AFQMC gives KLiO (P4/nmm, no. 129) a cohesive energy of 3.334 eV/atom.

r2SCAN predicts that YIrAl4Si2 (P4/mmm, no. 123) has a formation energy of -0.61 eV per atom.

PBEsol predicts that KSeO2Cl (P21/m, no. 11) has an elastic Debye temperature of 142.0 K.

PBEsol gives Sr2PdO4 (Cmmm, no. 65) a transverse speed of sound in a polycrystal of 3.052 km/s and an elastic Debye temperature of 398.9 K.

LDA predicts that ordered Mg0.2Cd0.6Hg0.2O (P1, no. 1) (remark: doubtful: the cell and its end members may not have kept one structure) has an energy of mixing from MgCd4O5 and MgHg4O5 in the I-4 structure of -1.640 meV/atom.

PBEsol gives GaBNP (Pmc21, no. 26) (uniaxial strain ε = -2.4% along [100]) (remark: doubtful: the gap is so narrow that the bands may be crossed or inverted) a computed smallest direct gap of 0.392 eV.

PET-MAD-S 1.6+D3(BJ) (machine-learned potential) gives KCaI2Br (P1, no. 1) a volume of 41.0 Å³ per atom.

As measured, unstrained YC2 (I4/mmm) has a volume of 13.95 Å³/atom (diffraction). r2SCAN predicts that tetragonal yttrium dicarbide (I4/mmm, no. 139) (uniaxial strain ε = +2% along [110]) has a volume of 14.1 Å³ per atom.

GFN1-xTB (tight binding) gives titanium(II) selenide (P-6m2, no. 187) a lowest optical phonon at the zone centre (negative if imaginary) of 192.6 cm⁻¹.

HSE06 gives GeAs4STe6 (P-3m1) a computed band gap of 0.49 eV.

PBEsol predicts that Li2Si (R-3m) has a computed band gap of 0.00 eV.

PBEsol predicts that BaMgCu (P4/nmm) has a lowest optical phonon at the zone centre (negative if imaginary) of 50.11 cm⁻¹.

HSE06 gives CaMgAl (P-62m, no. 189) a computed band gap of 0.00 eV.

rMS-RPBEl predicts that MgPb2SnTe4 (C2/m, no. 12) (under 3 GPa pressure) has a volume of 30.1 Å³ per atom.

evGW@r²SCAN gives Au2SnS3 (Cc, no. 9) a computed smallest direct gap of 1.361 eV.

PBEsol gives LuLi5F8 (I-4m2) a mean electron effective mass of 0.72 electron masses.